Compound; Space group; System; Functional; Remark; Result; measured
β-Li3PO4; -; +2.4% [001] uniaxial strain; rSCAN; -; calculated minimum direct band gap 6.507 eV; unstrained Li3PO4 (Pnma): optical gap = 8.16 eV (single crystal, 293 K, optical absorption edge at K = 100 cm-1)
GeO2; I41/amd; -; rigid-ion Morse (force field); -; volume per atom 10 Å3/atom; GeO2 (P42/mnm): volume = 9.20 Å³/atom (diffraction)
Al2Ru; Fddd; +2% [100] uniaxial strain; r2SCAN; -; "distance from Ru to its farthest first-shell neighbor 2.762 Å; strain averaged over the two transverse directions -0.382 %"; -
In3AgAu; C2; -; MACE-MPA-0 (machine-learned potential); without LO-TO splitting; ω_max(Γ) 141 cm⁻¹; -
Na5NiSO2; P4/mmm; -; PBEsol; -; "density of states N(E) averaged over approximately E_F ± 0.2 eV 0.611 states/eV per atom; spin polarisation in the vicinity of the Fermi level -100 %; largest on-site spin moment 0.778 μB"; -
Ti2ZrHfS8; C2/m; -; PET-OMAD-S (machine-learned potential); without LO-TO splitting; ω_max(Γ) 348 cm⁻¹; -
Ga5InP6; Cm; under biaxial strain of +3% in the (001) plane; r²SCAN+D3(BJ)-ATM; -; min. optical phonon freq. at Γ (imag. as negative) 64.90 cm⁻¹; -
PtCoGeSi; P4mm; -; PBEsol; -; "density of states N(E) averaged over approximately E_F ± 0.2 eV 0.671 states/eV per atom; average band velocity magnitude at E_F 2.860 10⁵ m/s"; -